Computed values

[r2SCAN+U+rVV10] triclinic NiMo2O7 (#2): max. atomic moment = 1.68 μ_B, saturation magnetization = 0.00 T, E(lowest non-FM order) − E(FM) = -8 meV per magnetic atom
[derived from HSE06, and from the study of a defect (r2SCAN, against HSE06's band edges, with one trapped carrier's self-interaction removed)] orthorhombic Y2TiO5, substitutional Ca on the Y site: impurity acceptor level depth, measured from the closest band edge = 1.09 eV
[r2SCAN+U+rVV10] monoclinic Na2Fe3O6(10-1) surface (#12): valence band maximum below the vacuum level = 4.85 eV
[r2SCAN, harmonic] cubic GeAs2O7 (#205): lowest zone-centre optical mode frequency calculated with r2SCAN (negative if imaginary) = 64 cm-1, ω_max(Γ) (r2SCAN, no LO-TO splitting) = 1038 cm-1, lowest r2SCAN phonon frequency at zone-boundary points q = G/2 (negative if imaginary) = 24 cm-1, max. phonon freq. (r2SCAN) = 1039 cm-1
[r2SCAN+rVV10] rhombohedral Ba3NF3 (#148): volume = 22.7 A^3/atom
[DD-r2SCANH with spin-orbit coupling] PaVO5 (Pnma): calculated band gap = 5.33 eV
[PBEsol] monoclinic NiPt3Si4 (#11): ΔHf = -0.70 eV atom⁻¹
[r2SCAN] monoclinic HgInGaSe2S2 (#5): donor level depth EC − ED (hydrogenic model) = 16.86 meV, hydrogenic donor radius = 35.4 Å, static dielectric constant for point-charge screening = 12.1
[r2SCAN] tetragonal ThCoSi3(100) surface (#107), treated as non-magnetic: work function φ = 3.89 eV
[r2SCAN+U] Ti2O3 (C2/c): shear modulus = 72 GPa, Young's modulus = 191 GPa; vs lab value: Ti2O3 (R-3c): shear modulus = 94.5 GPa
[r2SCAN] monoclinic Dy4Mg7Ge6 (#12): volume = 21.6 A^3/atom
[r2SCAN] tetragonal La5CTe4(001) surface (#87) (remark: on (001), N next to La, H to C): final-state energy for NH3 dissociation onto adjacent sites (r2SCAN) = -1.93 eV
[PBEsol] triclinic trihafnium tetranitride (Hf3N4) (#2): volume = 13.0 A^3/atom; vs lab value: Hf3N4 (I-43d): volume = 10.75 Å³/atom (diffraction)
[r2SCAN] monoclinic monocalcium gallate: volume = 13.2 A^3/atom; vs lab value: volume = 13.29 Å³/atom (diffraction)
[PBEsol] tetragonal LiTi2Ir (#129): bulk modulus B0 = 65 GPa
[r2SCAN] monoclinic AgBi2O6 (#12): crystallographic density Dx = 8.15 g/cm^3, formation energy ΔEcp relative to the most competing phases = 157 meV/atom, atomisation energy per atom = 3.33 eV atom⁻¹
[r2SCAN] hexagonal manganese monogermanide (MnGe) (#194): volume = 16.3 A^3/atom
[r2SCAN+rVV10] orthorhombic CaPb2O2Br2 (#62): crystallographic density Dx = 5.68 g/cm^3, formation energy ΔEcp relative to the most competing phases = 83 meV/atom, atomisation energy per atom = 4.16 eV atom⁻¹
[r2SCAN+U] tetragonal FeAlCrO4 (#91): max. atomic moment = 3.33 μ_B, saturation magnetization = 0.16 T, E(lowest non-FM order) − E(FM) = -28 meV per magnetic atom
[r2SCAN] cubic Ca3NTe(211) surface (#221): work function φ = 2.41 eV
[r2SCAN] CaTe2O5 (P42/nbc), (100) surface: specific surface energy = 0.61 J/m^2
[a hydrogen-like model (on r2SCAN's band mass)] monoclinic CuCd2GaS4 (#3), substitutional In on the Cd site (remark: a hydrogen-like estimate): dopant donor ionization energy EC − ED = 0.02 eV, deepest defect transition level, from the nearer of the VBM and CBM = 0.02 eV
[r2SCAN] cubic Sr3AsI3(100) surface (#214): specific surface energy = 0.27 J/m^2
[r2SCAN] monoclinic LaYCoAlO6 (#4): crystallographic density Dx = 6.42 g/cm^3, formation energy ΔEcp relative to the most competing phases = 33 meV/atom, atomisation energy per atom = 6.42 eV atom⁻¹